Computed values

| crystal | space group | case | method | V/N [Å^3/atom] | experimental value |
|---|---|---|---|---|---|
| YCo2Si2 | I4/mmm | - | GGA-PBEsol | 14 | - |
| zinc-blende InP | F-43m | - | r²SCAN+rVV10 | 25 | volume = 25.03 Å³/atom (diffraction) |
| La2Pd10PtGa3Th4O10 | Cmcm | - | r²SCAN | 16 | - |
| LaTa7O19 | P-6c2 | no spin | r²SCAN | 13 | - |
| Rb2Ni3O7 | No. 2 | - | r²SCAN+U+rVV10 | 13 | - |
| MgBeO2 | No. 122 | - | HSE | 9 | - |
| Hf3CN | No. 148 | - | r²SCAN | 14 | - |
| Cr3BN | No. 63 | - | r²SCAN | 9 | - |